First-principles data

In₃N₂P (P3m1) | PBEsol | V/N 18.3 Å3/atom
Ga₂EuB₂O₇ (Cmcm) | PBE+U | largest single-site spin moment (m_max) 6.740 μB
BAlN₂ (P3m1) | PBEsol | lowest zone-center optical phonon frequency (negative if imaginary) 301.4 cm-1 | one-third of the trace of the high-frequency dielectric tensor 4.941 | n∞ (orientational average) 2.223 | optical anisotropy Δn (ne − no) 0.005
V₂W (Fd3̄m) | PBE | DOS within ~0.2 eV of EF 0.550 states/eV per atom | Hill shear modulus 95.76 GPa | Hill-averaged Young's modulus 252.7 GPa | C11 368.4 GPa | C12 165.7 GPa | C44 92.18 GPa
PtSn4 (Ccce), -1.5% biaxial strain in the (001) plane | MACE-MPA-0 (machine-learned potential) | ΔE vs. the undeformed cell 3.658 meV/atom | mean biaxial stress (tension positive) -1.652 GPa
Ni₃IrSi₄ (Pm), +2% biaxial strain in the (100) plane, other dimensions held | PBE | computed energy band gap 0.00 eV
TiSnMn₂O₆ (R3) | PBE | average electron effective mass 0.47 mₑ
ordered Si₂.₅Ge₀.₅C₂ (P3m1) | RPBE | DOS within ~0.2 eV of EF 0.183 states/eV per atom
ordered HgS₀.₅Te₀.₅ (P4̄m2) | PBE | enthalpy of formation -0.19 eV/atom
Al₃GaAs₃Sb (Cm), +3% shear strain between [001] and [010] | HSE06@PBE | computed direct gap Eg,dir 1.675 eV
InAlBi2 (R-3m) | r2SCAN | V/N 28.4 Å3/atom
ordered AgCl₀.₅I₀.₅ (R3̄m) | GFN1-xTB (tight binding) | V/N 25.2 Å3/atom
monoclinic HfO2 (P21/c) | PBEsol (remark: doubtful) | mh* (harmonic average over directions) 2.572 mₑ
β1-AlCu₃ | WC | DOS within ~0.2 eV of EF 0.270 states/eV per atom | mean magnitude of the group velocity on the Fermi surface 11.68 10⁵ m/s
ordered W₀.₅Mo₀.₅S₂, 2D form, +1.5% biaxial strain in its plane | LDA+SOC | ionisation energy 6.00 eV
tetragonal GeO₂, +1.2% biaxial strain in the (001) plane | PBEsol (remark: without LO-TO splitting) | ω_max(Γ) 796 cm-1 [experiment: unstrained GeO2 (rutile-type, P42/mnm): highest zone-centre phonon 873 cm⁻¹ (300 K, micro-Raman spectroscopy)]
W3Co3SnGeSi2 (Pm) | LDA (remark: doubtful: it includes the strain energy of another functional's geometry) | enthalpy of formation -0.04 eV/atom
MnLi₆O₄ (P6₃mc) | PBEsol | density 2.615 g/cm³ | average distance from each atom to its closest neighbor 1.904 angstrom | unit cell dimension a 6.746 angstrom | lattice parameter c 5.174 angstrom | mean Li-site bond distance (CN = 3) 2.008 angstrom
SnPtSe4, sheet | LDA | lowest zone-center optical phonon frequency (negative if imaginary) 79.75 cm-1
ordered Cs₀.₅K₀.₅ (Pm3̄m) | r2SCAN | V/N 98.3 Å3/atom
ZnCd₂MgS₄ (Pm), -1.2% biaxial strain in the (001) plane | HSE06@PBE | computed energy band gap 2.77 eV
β-quartz SiO₂, -1% biaxial strain in the (11-20) plane | r2SCAN+D4 | ΔE vs. the undeformed cell 2.081 meV/atom | mean biaxial stress (tension positive) -2.186 GPa
bcc Co | r2SCAN | DOS within ~0.2 eV of EF 0.955 states/eV per atom | mean magnitude of the group velocity on the Fermi surface 4.921 10⁵ m/s | spin polarisation near the Fermi level -71.85 % | largest single-site spin moment (m_max) 1.966 μB [experiment: Co (Im-3m): ordered moment 1.7 μB (film, for Co)]
CdZn₂O₃ (Cmc2₁), +2% biaxial strain in the (001) plane | PBE | lowest zone-center optical phonon frequency (negative if imaginary) 76.83 cm-1